Simulation summary

1. MgZnO2 [Cmmm], +1.5% biaxial strain in the (001) plane, other dimensions held: DFT-HSE06 calculated band gap 3.7 eV [experiment: MgZnO2 (alloy, P63mc): band gap = 4.5 eV (film)]
2. aluminum phosphate (AlPO₄) [I4̄]: GW (G0W0@LDA) calculated band gap 9.0 eV [experiment: AlPO4 (phase not stated): optical gap = 8.1 eV]